DFT results

According to rVV10, hcp Sc (#194) (under biaxial strain of +1.5% in the (10-10) plane) has a calculated band gap of 0.0 eV. Experimentally, unstrained Sc (P63/mmc) has a band gap of 0 eV (a metal, no gap).
At the PBE+D3(BJ) level, W2S3Te (#44) (+1% strain along [100], no Poisson relaxation) shows a mean distance to the nearest neighbour of 2.457 Å, a shortest distance from Te to its first shell of neighbours of 2.705 Å and a longest distance from Te to its first shell of neighbours of 2.722 Å.
According to DFT (r2SCAN), CoFe (#65) has a net moment of 2.4 μB per atom. As measured, CoFe (ordered CsCl type, Pm-3m) has a saturation moment per atom of 2.5 μB (298 K, atomically ordered, approximate value).
According to PBE+D3(BJ), GeSiC2 (#187) (under uniaxial strain of -0.5% in the [0001] direction) has a mean electron mass of 0.39 electron masses.
At the DFT (PBE) level, B2 MgAu (#221) (under biaxial strain of -1.5% in the (111) plane) (remark: without LO-TO splitting) shows a top optical phonon of 207 cm⁻¹.
At the DFT-LDA level, CuCr2O4 (#227) (remark: doubtful) shows a density of states within about 0.4 eV of the Fermi level of 0.543 states/eV per atom and a spin polarisation near the Fermi level of 93.32 %.
According to MACE-MPA-0 (machine-learned potential), HfZrTi2N4 (#47) has a shear modulus (Hill average) of 131.3 GPa, a Young's modulus (Hill average) of 337.2 GPa, a Poisson's ratio (Hill average) of 0.285, a longitudinal speed of sound in a polycrystal of 7.385 km/s, a transverse speed of sound in a polycrystal of 4.053 km/s and an elastic Debye temperature of 605.8 K.
At the DFT (PBE) level, a freestanding sheet of Mg2H2O3 shows an ionization potential of 3.8 eV.